{"compound": "K₃OsNb₂O₉ (potassium osmium niobium oxide)", "space_group": "Cmcm", "method": "r²SCAN", "bulk modulus K [GPa]": 200}
{"compound": "Rh₂CoSb (rhodium cobalt antimonide)", "space_group": "I4/mmm", "method": "r²SCAN", "max. atomic moment [μ_B]": 1.98, "magnetisation μ_0M [T]": 0.44, "spin polarization ratio at the Fermi energy (absolute value) [%]": 5, "FM stabilisation energy against the most favourable competing order [meV per magnetic atom]": 110, "measured": "ordered moment = 1.95 μB (single crystal, for Co, 25 K, XMCD sum rules), saturation moment per atom = 0.65 μB (tetragonal D0_22 Heusler, single crystal, 2 K, magnetometry)"}